1. nantokite (copper monochloride), (110)-oriented surface, 3.8 Å thick layer: r2SCAN meta-GGA electron affinity 3.02 eV
2. beta-trigermanium tetranitride (0001) surface, 7.7 Å thick layer: DFT (PBE) electron affinity 4.91 eV
3. tetragonal SnSi2Ge3 (100) surface (No. 119), 8.1 Å slab, dangling bonds saturated with H: HSE06@PBE computed band gap 1.49 eV
4. inverse spinel magnesium orthostannate (No. 74), Al at the Sn position, 1-in-4 replacement: r²SCAN+rVV10 computed widest gap near the Fermi level 3.205 eV, computed gap between filled and empty levels 0.000 eV
5. orthorhombic platinum monosilicide (No. 62): MACE-MPA-0 (machine-learned potential) volume 15.2 Å³ per atom; vs experiment: volume = 14.79 Å³/atom (diffraction)
6. W2MoTe6, 2D sheet: DFT (PBEsol) formation energy -0.15 eV per atom
7. CoNiSi4 (P4/mmm), (101) surface, 9.3 Å film: DFT-LDA work function 5.16 eV
8. zinc-blende gallium bismide (No. 216): DFT (PBEsol) lattice constant a 6.327 Å, density 7.309 g/cm³, mean distance to the nearest neighbour 2.740 Å, shortest distance between two atoms 2.740 Å